Simulation summary

[r2SCAN+rVV10] monoclinic Au2Ca5 (100) surface (No. 15): E_vac − EF = 2.7 eV
[DD-RSH-CAM] tetragonal Ag2MgSe4Si (No. 121): calculated fundamental gap at the DD-RSH-CAM level = 2.34 eV
[r2SCAN+rVV10] tetragonal AgBaFS (No. 129): V/N = 21 Å³/atom
[r²SCAN] YZn11Al (C2/m): calculated band gap = 0.0 eV
[GGA-PBEsol] NdNiSiN (P4/nmm): crystal density = 7.11 g/cm^3, signed distance to the hull of all other phases (positive above) = -51 meV per atom, D(EF) = 0.46 per eV per atom
[r²SCAN] tetragonal N2OTi6 (001) surface (No. 136): surface energy γ = 2.5 J/m²
[HSE] trigonal Cd2MgO3 (No. 164): calculated direct band gap = 2.11 eV, crystal density = 6.97 g/cm^3, signed distance to the hull of all other phases (positive above) = 53 meV per atom
[r²SCAN] NbO(PO4) (Cc): V/N = 13 Å³/atom; vs observed: NbO(PO4) (P4/n): volume = 11.97 Å³/atom (298 K, diffraction)
[r²SCAN] Ba2Ca(BO3)2 (R-3m): crystal density = 4.72 g/cm^3, energy of cohesion = 6.33 eV per atom
[r2SCAN+rVV10] ZrTe (P-6m2): plasma frequency for light polarized along a = 0.94 eV, b-axis plasma energy ħω_p = 0.94 eV, intraband plasma frequency for c-axis polarisation = 1.17 eV, ωp (maximum over directions) = 1.17 eV
[r2SCAN+rVV10] SrCu2GeS4 (P3221): calculated band gap = 1.5 eV; vs observed: SrCu2GeS4 (trigonal): band gap = 2.8 eV
[r²SCAN] tetragonal Hf2Pt3Zn (No. 99): G = 68 GPa, elastic modulus (E) = 182 GPa